{"compound": "Zr-Au-Cu compound ZrAuCu₂", "space_group": "Pmm2", "method": "r²SCAN", "cell volume per atom [Å^3/atom]": 15.7}
{"compound": "lithium copper oxide (Li₅CuO₄)", "space_group": "C2/m", "method": "r²SCAN", "cell volume per atom [Å^3/atom]": 9.4}
{"compound": "magnesium hafnium titanium oxide (Mg₂HfTiO₆)", "space_group": "R3", "method": "MS0", "cell volume per atom [Å^3/atom]": 10.8}
{"compound": "YPd2Ga", "space_group": "Fm-3m", "method": "BLYP", "cell volume per atom [Å^3/atom]": 19.3}
{"compound": "GaCl2I", "space_group": "P-1", "system": "at 0.5 GPa", "method": "r2SCAN+D3(BJ)", "cell volume per atom [Å^3/atom]": 30.6}
{"compound": "MgZnGeS₄", "space_group": "I4̄", "method": "SevenNet-l3i5 (machine-learned potential)", "cell volume per atom [Å^3/atom]": 22.4}
{"compound": "strontium gallium germanide (SrGa₂Ge₂)", "space_group": "P3̄m1", "method": "SG4", "cell volume per atom [Å^3/atom]": 22.7}
{"compound": "GaAlAsSb", "space_group": "Pmm2", "system": "-1.6% biaxial strain in the (001) plane", "method": "GGA-PBEsol", "cell volume per atom [Å^3/atom]": 25.3}
{"compound": "Zr-In-Ga compound Zr₂InGa", "space_group": "P4/mmm", "method": "MS2", "cell volume per atom [Å^3/atom]": 19.9}
{"compound": "molybdenum iridium silicide (MoIr₂Si₂)", "space_group": "P3̄m1", "method": "OFR2", "cell volume per atom [Å^3/atom]": 14.7}
{"compound": "CrW3Sb8", "space_group": "P422", "method": "MACE-MPA-0 (machine-learned potential)", "remark": "not the ground state", "cell volume per atom [Å^3/atom]": 21.1}
{"compound": "Cu₃VS₂Te₂", "space_group": "Cmm2", "method": "PET-OMat-S (machine-learned potential)", "cell volume per atom [Å^3/atom]": 22.7}
{"compound": "27R-SiC", "space_group": "R3m", "system": "+3% uniaxial strain along [1-100]", "method": "MACE-MPA-0 (machine-learned potential)", "cell volume per atom [Å^3/atom]": 10.8, "measured": "unstrained SiC (27-layer polytype, R3m): volume = 10.34 Å³/atom (diffraction)"}
{"compound": "B₃AlP₃As", "space_group": "Amm2", "system": "at 4.5 GPa", "method": "OFR2", "cell volume per atom [Å^3/atom]": 13.9}
{"compound": "Ba-Pt-Ga compound BaPtGa", "space_group": "P4/nmm", "method": "r²SCAN", "cell volume per atom [Å^3/atom]": 28.0}
{"compound": "indium chromium nickel oxide (In₃CrNi₂O₆)", "space_group": "C2/m", "method": "PET-OMat-S (machine-learned potential)", "cell volume per atom [Å^3/atom]": 13.2}